According to r2SCAN meta-GGA, tetragonal intermetallic CaIrSn in No. 129 (+1.5% biaxial strain parallel to (001)) has an out-of-plane strain normal to (001) of -1.022 %.

At the PET-MAD-S 1.6 (machine-learned potential) level, hexagonal MgZnO₂ (magnesium zinc oxide) in No. 187 (+1.6% axial strain in the [1-100] direction) shows a lattice thermal conductivity (κ_xx + κ_yy + κ_zz)/3 at 300 K of 28.22 W m⁻¹ K⁻¹, a phonon thermal conductivity perpendicular to the c-axis at 300 K of 24.25 W m⁻¹ K⁻¹, a lattice contribution to the c-axis thermal conductivity at 300 K of 36.18 W m⁻¹ K⁻¹ and a mean phonon thermal conductivity κ_ph at 300 K, excluding phonon-isotope scattering of 29.44 W m⁻¹ K⁻¹.

According to vdW-DF-C09, orthorhombic Mg₂Zn₃Se₄Te in No. 44 has a formation energy per atom of -0.78 eV atom⁻¹.

According to HSE12, tetragonal intermetallic Pd₂AlGa in No. 123 has an elastic stiffness constant C13 of 146.4 GPa, an elastic stiffness constant C33 of 210.2 GPa, an elastic stiffness constant C44 of 70.29 GPa, an isotropic Poisson ratio (VRH) of 0.368, a longitudinal sound speed in the polycrystalline material of 5.052 km/s and a v_t (polycrystal) of 2.309 km/s.

According to PBEsol+DMFT, cubic Cr₃Si (chromium silicide) in No. 225 (uniaxial ε_[001] = +1.6%, ε_⊥ = 0) has a maximum dynamically screened moment of a d shell in the paramagnetic state of 0.695 μB, a max. d-shell μ_inst of 2.136 μB and a m*/m_band of 1.692.

At the r2SCAN+SOC level, hexagonal FeGe in No. 191 shows a theoretical VBM–CBM gap of 0.00 eV. Measurements on it find a band gap of 0 eV (hexagonal kagome (CoSn type), metallic, no gap).

At the r2SCAN+SOC level, tetragonal NiCoS₂ (nickel cobalt sulfide) in No. 115 shows a total magnetic moment per atom of 0.02 μB per atom.

At the r2SCAN meta-GGA level, monoclinic PbSn₂ZnSe₄ (lead tin zinc selenide) in No. 8 shows a m_h* (harmonic average over directions) of 0.422 mₑ and a Γ-point frequency of the computational cell's topmost phonon branch of 218.7 cm⁻¹.

At the HSE06 hybrid DFT level, monoclinic Ag₂Ga₂S₃Se in No. 5 shows a theoretical VBM–CBM gap of 2.01 eV.

At the optPBE-vdW level, hexagonal ZrSiO₄ in No. 186 shows a theoretical VBM–CBM gap of 4.45 eV. Experiment gives ZrSiO4 (amorphous) a band gap of 6.0 eV.

According to HSE06+D3(BJ), orthorhombic SbAsS₂F₂ in No. 31 has a theoretical VBM–CBM gap of 2.06 eV.

According to HSE12, monoclinic Ag₂ZnSiO₄ in No. 7 (-0.5% axial strain in the [001] direction) has a theoretical VBM–CBM gap of 2.75 eV.

According to GGA-PBEsol, trigonal YHf₂N₃ (yttrium hafnium nitride) in No. 164 has a density of states within about 0.2 eV of the Fermi energy of 0.245 states/eV per atom, a G_Hill of 167.9 GPa, a Hill-averaged Young's modulus of 409.3 GPa, an elastic stiffness constant C11 of 455.6 GPa, an elastic stiffness constant C12 of 122.6 GPa and an elastic stiffness constant C13 of 147.9 GPa.

According to HSE06 hybrid DFT, rhombohedral LuInSe₂ (lutetium indium selenide) in No. 160 (-0.5% biaxial strain parallel to (0001)) has a frequency of the lowest Γ-point optical mode (negative values denote imaginary frequencies) of 39.45 cm⁻¹.

According to SCAN+rVV10, tetragonal intermetallic Pd₃Cd₂ in No. 139 has an average volume per atom of 16.2 Å3/atom.

According to PET-OMAD-S (machine-learned potential), hexagonal TaTiN₂ (tantalum titanium nitride) in No. 189 has a frequency of the lowest Γ-point optical mode (negative values denote imaginary frequencies) of 154.6 cm⁻¹.